DFT results

Compound & Space group & Case & Functional & Mean atomic volume [A^3/atom] & observed \\
\hline
VCu3 & Fm-3m & - & HSE06 & 12.1 & - \\
Ba2HgCu & #160 & - & HSE06 & 41.7 & - \\
ordered Zn0.5Hg0.5Te & #115 & - & Stillinger-Weber (force field) & 30.9 & - \\
AuPt2Sn & #123 & - & PET-OMat-S (machine-learned potential) & 17.5 & - \\
In2Ga4AlP7 & #44 & - & LDA & 21.2 & - \\
antifluorite K2O & - & - & LDA & 19.7 & volume = 22.22 Å³/atom (diffraction) \\
PbAl2HfSe6 & #148 & - & PBEsol & 26.1 & - \\
LiAl2 & #225 & - & SOGGA & 17.1 & - \\
ordered Sc0.75Al0.25N & #139 & (001) plane strained biaxially by +0.5% & PBEsol & 10.6 & - \\
Sc2MoB6 & P6/mmm & - & PET-OMAD-S (machine-learned potential) & 9.2 & - \\
InNbO4 & Cmmm & - & LDA & 12.1 & InNbO4 (P2/c): volume = 11.96 Å³/atom (diffraction) \\
Sc2RuCo & #123 & - & PET-OMAD-S (machine-learned potential) & 15.2 & - \\